First-principles data

We ran r2SCAN on hexagonal lithium peroxide and found that its atomic volume is 8.0 Å³ per atom. Measurements on it find a volume of 8.37 Å³/atom (diffraction).
We ran r2SCAN+rVV10 on TlInCl₂ in Fm3̄m and found that its atomic volume is 27.1 Å³ per atom.